1. TiWO5 [Pmn21]: r2SCAN meta-GGA theoretical bandgap energy 1.50 eV
2. rhombohedral InGa<sub>4</sub>As<sub>5</sub>(11-20) slab [R3m, #160], 4.1 Å slab: DFT (PBEsol) surface energy γ 0.51 J m⁻²
3. monoclinic Bi<sub>2</sub>Sb<sub>2</sub>Se<sub>3</sub>Te<sub>3</sub> [Cm, #8], neutral Sb vacancy defect (Vac<sub>Sb</sub>) (site 2 of 2), relative to the pure elements, supercell of 30 atoms: PBE+D3(BJ) energy of formation 2.26 eV
4. 3C-GaP, Si atom occupying a P lattice site (Si<sub>P</sub>), 1 out of 16: SCAN theoretical max. energy gap near E<sub>F</sub> 1.686 eV, theoretical energy of the lowest unoccupied state relative to the highest occupied state 0.000 eV [observed: undoped GaP (F-43m): band gap = 2.26 eV (300 K)]